Computed values

Crystal	Space group	Case	Functional	Remark	Result	measured
iridium tetrafluoride	Fdd2	-	hybrid DFT (HSE06)	-	largest local magnetic moment (spin contribution) 0.567 Bohr magnetons	-
Au	Fm-3m	Ir substituting for Au, 1 in 27	DFT (r2SCAN)	doubtful	DOS within ~0.4 eV of EF 0.276 states/eV per atom	-
Ti-Nb-Sn compound Ti2NbSn	Cmcm	(010) slab, 9.6 Å thick film	vdW-DF3-opt2	-	DOS within ~0.2 eV of EF 1.285 states/eV per atom	-
Ge2Si9C	Cm	-	DD-PBE0	-	calculated largest gap near EF 0.781 eV; calculated electronic gap between occupied and empty levels 0.781 eV	-
Zr-Ag compound ZrAg5	C2/m	Au-on-Ag substitution (next to 12 Ag), substitution level 1/30	DFT-PBEsol	-	substitution energy -0.1 eV	-
24R-silicon carbide	-	-	mTASK	-	calculated largest gap near EF 2.459 eV; calculated electronic gap between occupied and empty levels 2.459 eV	band gap = 2.73 eV (24-layer polytype, optical)
Eu-Hg compound EuHg	Pm-3m	-	HISS	-	DOS within ~0.2 eV of EF 0.484 states/eV per atom; spin polarization near the Fermi level 1.22 %; largest local magnetic moment (spin contribution) 7.001 Bohr magnetons	-
lanthanum cobalt germanide LaCoGe	P4/nmm	-	PBEsol+DMFT	-	maximum long-time d-shell magnetic moment in the paramagnetic phase 0.417 Bohr magnetons; maximum short-time (τ = 0) d-shell moment 1.466 Bohr magnetons	-
nickel gallium selenide Ni5GaSe8	I-4m2	N-on-Se substitution (next to 1 Ga and 3 Ni), substitution level 1/16	DFT (r2SCAN)	-	DOS within ~0.4 eV of EF 0.574 states/eV per atom	-
SrVSi2O7	Cmcm	S-on-O substitution (site 4 of 4), substitution level 1/28	WC	-	calculated electronic gap between occupied and empty levels 1.238 eV	-
tantalum phosphide	I41md	neutral interstitial P, 36-atom simulation cell	DFT (r2SCAN)	-	maximum displacement of a host atom from its unrelaxed position 0.327 Å	-
SnPt2SSe5	P3m1	neutral Se vacancy defect (site 2 of 5), relative to the pure elements, supercell of 36 atoms	r2SCAN+rVV10	-	E_f 2.3 eV	-
Co-Pt-Al compound Co3PtAl4	P4/mmm	Rh-on-Co substitution (site 3 of 3), substitution level 1/12	DFT (r2SCAN)	-	DOS within ~0.4 eV of EF 0.432 states/eV per atom	-
Mg-Hf-Zr-Zn compound MgHfZrZn	P4mm	(110) slab, 4.4 Å thick film	DFT (r2SCAN)	-	workfunction 3.6 eV	-
Sb4Se3Te3	Cm	ultrathin sheet, 2 monolayers	r2SCAN+D3(BJ)	-	cleavage energy 0.3 J/m²	-
scandium gallium oxide Sc4Ga2O	I4/mmm	(100) slab, 4.2 Å thick film	DFT (LDA)	doubtful	workfunction 3.1 eV	-